Calculated properties

At the PET-OMAD-S (machine-learned potential) level, Pd3La3TlGa2 (P-6) (remark: without LO-TO splitting) shows an ω_max(Γ) of 175 cm-1. At the LDA level, Al2B2N3P (P3m1) shows a N(E) within ~0.2 eV of EF of 0.072 states/eV per atom. At the PET-OMat-S (machine-learned potential) level, ScAlN2 (P3m1) (at 6 GPa) shows a V/N of 12.1 A^3/atom. At the PBE+D3 level, In4AlN5 (C2/m) (-2% biaxial strain in the (001) plane) shows a directionally averaged hole effective mass (harmonic mean) of 0.496 m_e. According to PBEsol, Ba2LaTaO6 (C2/m) (ε_biax = -1% in the (001) plane) has a largest Ta–ligand distance in the first coordination shell of 2.003 angstrom and an out-of-plane strain ε⊥ for the (001) orientation of 1.042 %. According to SevenNet-0 (machine-learned potential), AsIn3O6 (R3) has a heat of formation of -1.38 eV per atom. At the PET-OMat-S (machine-learned potential) level, CuHf (Pm-3m) shows a V/N of 16.9 A^3/atom. As measured, TiO2 (phase not stated) has a band gap of 3.2 eV (pure). According to optB88-vdW, TiO2 (P-3m1) has a calculated bandgap energy of 2.44 eV. At the PBEsol level, Ga2AlAs3 (Imm2) shows a directionally averaged hole effective mass (harmonic mean) of 0.128 m_e. At the PBEsol level, MgZnTe2 (P-4m2) (+3% biaxial strain in the (001) plane, other dimensions held) shows a strain-induced change in total energy of 14.36 meV/atom and an average in-plane stress (σxx + σyy)/2 (tensile > 0) of 2.407 GPa. According to PET-OMAD-S (machine-learned potential), GeSi9C2 (Cm) (ε_biax = -3% in the (010) plane) has a strain-induced change in total energy of 20.81 meV/atom and an average in-plane stress (σxx + σyy)/2 (tensile > 0) of -6.881 GPa. At the SevenNet-0 (machine-learned potential) level, Pb2FeNbO6 (P4/mmm) (uniaxially strained by -2% along [001]) (remark: not the ground state) shows a V/N of 13.2 A^3/atom. According to PBEsol, MgZn3O4 (P3m1) (-3% [0001] uniaxial strain, lateral dimensions fixed) (remark: doubtful) has a static k value of 8.4. At the r2SCAN level, B2 IrAl (Pm-3m) shows a mean carrier speed at the Fermi energy of 4.198 10⁵ m/s and a C44 of 143.2 GPa. At the PBEsol level, Li2In3Sn2Pb (Pmmm) (ε_biax = +1.5% in the (001) plane) (remark: doubtful: it includes the strain energy of another functional's geometry) shows a strain-induced change in total energy of 2.168 meV/atom. At the SevenNet-0 (machine-learned potential) level, YLuO3 (P-3m1) shows a heat of formation of -3.57 eV per atom. At the rVV10 level, Si6C5Ge (P3m1) shows a heat of formation of -0.05 eV per atom. At the PBE level, ZrTiN2 (P-3m1) shows a heat of formation of -1.41 eV per atom. According to LAK, CoRuAl (F-43m) (lattice parameters set to CoCuAl values) has a N(E) within ~0.2 eV of EF of 0.581 states/eV per atom, a mean carrier speed at the Fermi energy of 4.947 10⁵ m/s, a spin polarization ratio near the Fermi energy of -49.91 % and a largest atomic spin magnetic moment of 2.047 Bohr magnetons. According to WC, L21 MnNi2Si has a N(E) within ~0.2 eV of EF of 0.698 states/eV per atom, a mean carrier speed at the Fermi energy of 3.823 10⁵ m/s, a spin polarization ratio near the Fermi energy of -30.14 % and a largest atomic spin magnetic moment of 3.090 Bohr magnetons. As measured, SnO2 (Pbcn) has a band gap of 3.74 eV (film, optical transmission). At the r2SCAN level, α-PbO2-type SnO2 (Pbcn) (ε_biax = -2% in the (010) plane) shows a calculated lowest direct band-gap energy E_dir of 2.210 eV. At the PBE level, RuNiSi2 (Pmn21) shows a lowest optical phonon frequency at Γ (imaginary shown as negative) of 119.0 cm-1. According to LDA, PdNiGe (P63/mmc) has a V/N of 13.0 A^3/atom. According to PBEsol, Y2InN3 (P-3m1) has a C33 of 311.7 GPa, a C44 of 81.24 GPa, a Poisson's ratio (Hill) of 0.265, a longitudinal sound velocity vl (polycrystalline) of 6.654 km/s, a shear sound speed (polycrystalline) of 3.760 km/s and a Debye temperature (elastic) of 520.5 K.